crystal; space group; system; method; remark; net magnetic moment [μB/atom]; measured
Ni2GeO4; Fd-3m, cubic; under biaxial strain of -2% in the (001) plane; DFT-HSE06; -; 0.6; -
ZrCoNiSi2; I-4m2, tetragonal; uniaxial strain ε = +1% along [001]; LAK; -; 0.3; -
Co5In3; Im-3m, cubic; -; WC; -; 0.7; -
TaWV2S8; Pmm2, orthorhombic; under biaxial strain of +1.6% in the (010) plane; HSEsol; -; 0.2; -
Na3MnH6; R-3; -; DFT-HSE06; -; 0.2; -
MnWO4; P-1, triclinic; lattice fixed to that of CuWO4; DFT-HSE06; -; 0.8; -
Co4Al3Ge; P4/mmm, tetragonal; under biaxial strain of -3% in the (001) plane; PBEsol+SOC; -; 0.1; -
Ti3Mg2; R-3m, rhombohedral; -; DFT-HSE06; -; 0.5; -
CrRh3; Pm-3m; -; optB88-vdW+SOC; -; 0.3; -
VInSbF6; P3, trigonal; -; DFT-HSE06; -; 0.3; -
cubic perovskite SrFeO3; -; +3% biaxial (110) strain at constant perpendicular cell length; LDA+SOC; -; 0.7; unstrained SrFeO3 (Pm-3m): saturation moment per atom = 0.7 μB (in a saturating field, 4 K, pulsed-field magnetization along [111])
TaWCo4; Cmmm, orthorhombic; -; vdW-DF2; -; 0.4; -
TiRhNi2; I4/mmm, tetragonal; lattice fixed to that of TiRhCu2; PBEsol+SOC; -; 0.2; -
NiPSe3; C2/m, monoclinic; +3.6% biaxial (001) strain at constant perpendicular cell length; HSE12s; not the ground state; 0.4; -
Rb3Cr3SeS5; Cm, monoclinic; -; DFT-PBEsol; -; 0.8; -
CrIr3; Pm-3m, cubic; under biaxial strain of -0.75% in the (110) plane; DFT-PBEsol; -; 0.3; -
CaCo2Si2; I4/mmm; on the lattice of CaAg2Si2; PBEsol+SOC; -; 0.2; -
FeAuF6; R-3, rhombohedral; under biaxial strain of -1.6% in the (10-10) plane; DFT-PBEsol; -; 0.4; -
Pd3FeAg2; P4/mmm; -; DFT (LDA); -; 0.6; -
FeNi4; Immm, orthorhombic; under biaxial strain of -1.5% in the (100) plane; AM05; -; 1.0; unstrained Ni0.8Fe0.2 (alloy, Fm-3m): saturation moment per atom = 1 μB
CoPt5; P4/mmm, tetragonal; -; vdW-DF-C09; -; 0.5; -
FrOsF6; R-3m; +1% biaxial strain in the (10-10) plane; r²SCANh; -; 0.4; -
V3S5Se; P3m1, trigonal; -; PBEsol+SOC; -; 0.2; -
MoRu; Pm-3m, cubic; -; revTPSS; -; 0.4; -